First-principles data

KF in Fm-3m
functional: r2SCAN-L
remark: without LO-TO splitting
ω_max(Γ): 192 cm⁻¹
experiment: highest zone-centre phonon 185.8 cm⁻¹

Fe12BaO19 in P6_3/mmc, hexagonal
functional: DFT (PBEsol)
remark: without LO-TO splitting
ω_max(Γ): 681 cm⁻¹
experiment: Fe12BaO19 (M-type hexaferrite (magnetoplumbite), P63/mmc): highest zone-centre phonon 720 cm⁻¹ (film, Raman scattering)

FeCuS2 in I-42d, tetragonal
functional: HSE06 hybrid DFT
remark: without LO-TO splitting
ω_max(Γ): 357 cm⁻¹

CsCl-type TlCl
functional: MS2
remark: without LO-TO splitting
ω_max(Γ): 51 cm⁻¹
experiment: zone-centre TO phonon 60.4 cm⁻¹ (low temperature)

rock-salt TmTe, 4f states included as valence states
functional: DFT-LDA
remark: without LO-TO splitting
ω_max(Γ): 139 cm⁻¹
experiment: zone-centre TO phonon 115 cm⁻¹ (IR reflectivity)

1T-PtS2
functional: HSE06 hybrid DFT
remark: it relaxed far from the starting structure; without LO-TO splitting
ω_max(Γ): 347 cm⁻¹
experiment: PtS2 (P-3m1): highest zone-centre phonon 343 cm⁻¹ (film, Raman)

alpha-Sn
functional: rev-vdW-DF2
remark: without LO-TO splitting
ω_max(Γ): 175 cm⁻¹
experiment: Sn (diamond cubic (alpha-Sn), Fd-3m): highest zone-centre phonon 198 cm⁻¹ (film, 300 K, Raman spectroscopy)

NiWO4 in P2/c
functional: RPBE
remark: without LO-TO splitting
ω_max(Γ): 807 cm⁻¹
experiment: highest zone-centre phonon 891 cm⁻¹ (wolframite, monoclinic, powder, Raman)